DFT results

ordered Ge0.375Sn0.625 (Cm) by DFT-PBEsol (remark: doubtful: it includes the strain energy of another functional's geometry) => formation energy 0.13 eV/atom
ordered Sc0.625Al0.375N (Cmm2) by DFT-PBEsol => formation energy -1.73 eV/atom
Fe3Co2Ni (P-3m1) by SevenNet-l3i5 (machine-learned potential) => formation energy -0.06 eV/atom
ordered NiGe0.5Si0.5 (P21/m) by PET-OMat-S (machine-learned potential) => formation energy -0.38 eV/atom
BiSbSeTe2 (P21/m) by PBE+D3(BJ) => formation energy -0.22 eV/atom
indium gallium aluminum nitride (In4GaAlN6) (P3m1) by DFT-PBE (remark: doubtful: it includes the strain energy of another functional's geometry) => formation energy -0.11 eV/atom
Nb4CN3 (Pm-3m) by DFT-PBEsol => formation energy -1.03 eV/atom
zinc hafnium tin oxide (Zn2HfSnO6) (Cm) by DFT-PBE => formation energy -2.08 eV/atom
epsilon-InSe by DFT (LDA) (remark: doubtful: it includes the strain energy of another functional's geometry) => formation energy -0.47 eV/atom [measured: InSe (phase not stated): formation enthalpy = -28.2 kcal/mol (298 K, combustion calorimetry)]
H4SnN2F2 (C2/m), two-dimensional crystal, 1 layer by DFT-r2SCAN (remark: doubtful: it includes the strain energy of another functional's geometry) => formation energy -1.06 eV/atom
Mn2P2As3Cl3 (P31m) by r2SCAN+rVV10 (remark: doubtful: it includes the strain energy of another functional's geometry) => formation energy -0.55 eV/atom
ordered Zr0.5Ti0.5Si (Pmn21) by DFT (LDA) (remark: doubtful: it includes the strain energy of another functional's geometry) => formation energy -0.91 eV/atom
B2 CoFe (Pm-3m) by DFT (LDA) (remark: doubtful: it includes the strain energy of another functional's geometry) => formation energy 0.09 eV/atom
CaBi2 (Cmcm) by PET-MAD-S 1.6 (machine-learned potential) => formation energy -0.63 eV/atom
hafnium oxide (HfO2) (Pca21) by revTPSS (remark: doubtful: it includes the strain energy of another functional's geometry) => formation energy -3.55 eV/atom [measured: HfO2 (monoclinic, P21/c): formation enthalpy = -1144.7 kJ/mol (298 K)]
AgLiCl2 (R-3m) by DFT-PBE (remark: doubtful: it includes the strain energy of another functional's geometry) => formation energy -1.12 eV/atom
ordered Cs0.25Rb0.75O (C2) by revPBE (remark: doubtful: it includes the strain energy of another functional's geometry) => formation energy -0.84 eV/atom
In2GaAlSb3As (Amm2) by PBE+D3 (remark: doubtful: it includes the strain energy of another functional's geometry) => formation energy -0.17 eV/atom
SnPbGe2Si2 (Cm) by DFT (LDA) => formation energy 0.19 eV/atom
ordered Mg0.8Zn0.1Cd0.1O (R-3m) by DFT-PBEsol (remark: doubtful: it includes the strain energy of another functional's geometry) => formation energy -2.54 eV/atom
zirconium tantalum carbide (Zr3Ta4C7) (C2/m) by rev-vdW-DF2 (remark: doubtful: it includes the strain energy of another functional's geometry) => formation energy -0.89 eV/atom
3R-MoSe2 (R3m) by PET-MAD-S 1.6 (machine-learned potential) (remark: doubtful: it includes the strain energy of another functional's geometry) => formation energy -0.73 eV/atom [measured: MoSe2 (P63/mmc): formation enthalpy = -0.8091 eV/atom (powder, 298.15 K, fluorine-combustion calorimetry)]
PbSnSTe (R3m) by DFT-r2SCAN (remark: doubtful: it includes the strain energy of another functional's geometry) => formation energy -0.44 eV/atom
Hf3S2Se2Te2 (C2/m) by DFT (LDA) (remark: doubtful: it includes the strain energy of another functional's geometry) => formation energy -1.30 eV/atom
HfWN2 (P-6) by MACE-MPA-0 (machine-learned potential) => formation energy -0.79 eV/atom
BiSbSTe2 (R3m) by PET-OMat-S (machine-learned potential) (remark: doubtful: it includes the strain energy of another functional's geometry) => formation energy -0.17 eV/atom
TiGe2O6 (C2) by DFT-r2SCAN => formation energy -2.23 eV/atom
tantalum niobium tungsten carbide (TaNb2W3C5) (Cm) by PET-OMAD-S (machine-learned potential) => formation energy -0.31 eV/atom
tetragonal WSi2 (I4/mmm) by PET-OMat-S (machine-learned potential) => formation energy -0.33 eV/atom [measured: formation enthalpy = -91.8 kJ/mol]
PtPdGeSi (Pmn21) by DFT-r2SCAN => formation energy -0.55 eV/atom
NiSnO2Cl2 (Pmm2) by rev-vdW-DF2 => formation energy -1.14 eV/atom
ordered GaTe0.5Se0.25S0.25 (P3m1) by PBE+D3(BJ) => formation energy -0.42 eV/atom